Calculated properties

| formula | symmetry | system | method | remark | result | experimental value |
|---|---|---|---|---|---|---|
| cubic molybdenum fluoride MoF₃ | Pm3̄m | - | HSE06 | - | maximum site-projected spin moment 2.624 Bohr magnetons | MoF3 (distorted ReO3 type, R-3c): ordered moment 3 μB (for Mo) |
| rhombohedral zinc manganese chromium oxide ZnMn₂CrO₆ | R3 | +0.75% biaxial strain in the (0001) plane | PBEsol | - | maximum site-projected spin moment 3.119 Bohr magnetons; ΔE vs. the undeformed cell 0.910 meV/atom; average in-plane normal stress (+ tensile, − compressive) 2.296 GPa | - |
| trigonal BaFeSbO₆ | P312 | spins ferromagnetic | HSE06 | - | maximum site-projected spin moment 2.860 Bohr magnetons | - |
| tetragonal Co-Mn compound CoMn₃ | P4/nmm | - | BEEF-vdW | doubtful | maximum site-projected spin moment 0.000 Bohr magnetons | - |
| triclinic Li₄MnVAs₃O₁₂ | P1 | - | PBEsol+U | - | maximum site-projected spin moment 4.611 Bohr magnetons | - |
| RbB2VO6 | Pmn21 | - | r2SCAN | - | maximum site-projected spin moment 0.000 Bohr magnetons | - |
| C14H24N2NiO15P4 | C2/c | - | LDA | - | maximum site-projected spin moment 1.522 Bohr magnetons | - |
| orthorhombic GdOF | Cmme | - | PBEsol | - | maximum site-projected spin moment 6.782 Bohr magnetons | - |
| rhombohedral magnesium vanadium zirconium oxide MgV₂ZrO₆ | R3 | spins ferromagnetic | r2SCAN | - | maximum site-projected spin moment 1.869 Bohr magnetons | - |
| α-oxygen (O) | - | started as C2/m | PBEsol+SOC | - | maximum site-projected spin moment 0.805 Bohr magnetons; maximum on-site orbital magnetic moment (absolute value) 0.001 Bohr magnetons | - |
| hexagonal Gd2O2S | P-3m1 | +2.25% biaxial strain in the (11-20) plane, other dimensions held | PBEsol | - | maximum site-projected spin moment 6.781 Bohr magnetons; ΔE vs. the undeformed cell 13.25 meV/atom; average in-plane normal stress (+ tensile, − compressive) 5.665 GPa | unstrained Gd2O2S (P-3m1): ordered moment 6.78 μB (powder, for Gd, 1.8 K, magnetisation plateau above 12 T) |
| La2FeCoO6 | R-3 | -0.75% uniaxial strain along [0001] | PBEsol | - | maximum site-projected spin moment 3.354 Bohr magnetons; ΔE vs. the undeformed cell 0.459 meV/atom; stress along the uniaxial loading direction (positive for tension) -1.749 GPa | - |
| rhombohedral BaSrLa₂CoTe₂O₁₂ | R3 | - | r²SCAN50 | - | maximum site-projected spin moment 2.817 Bohr magnetons | - |
| trigonal ruthenium silver fluoride RuAgF₆ | P3̄1c | at 20 GPa | LMBJ | - | maximum site-projected spin moment 2.109 Bohr magnetons | - |
| monoclinic Fe₂P₂O₇ | P2₁/c | - | r2SCAN | - | maximum site-projected spin moment 3.676 Bohr magnetons | - |
| monoclinic magnesium lanthanum iron oxide MgLa₂FeO₆ | C2/m | at 4 GPa | HSE06 | - | maximum site-projected spin moment 1.941 Bohr magnetons | - |